CdCl2 (space group R-3m), +0.75% uniaxial strain along [1-100]; HSE06@PBE; computed minimum direct band gap 4.883 eV [lab value: unstrained CdCl2 (R-3m): band gap = 6.4 eV (single crystal, near-normal-incidence reflectance)]
Cd3Zn3S5Se (space group Cm), -0.5% biaxial strain in the (001) plane; optB88-vdW; computed minimum direct band gap 1.475 eV
cubic cesium triiodogermanate; r²SCAN+D3(BJ); computed minimum direct band gap 0.544 eV [lab value: CsGeI3 (R3m): band gap = 1.6 eV]
Hf3SiO8 (space group Immm), -2.25% biaxial strain in the (100) plane; GW (G0W0 from PBE); computed minimum direct band gap 4.379 eV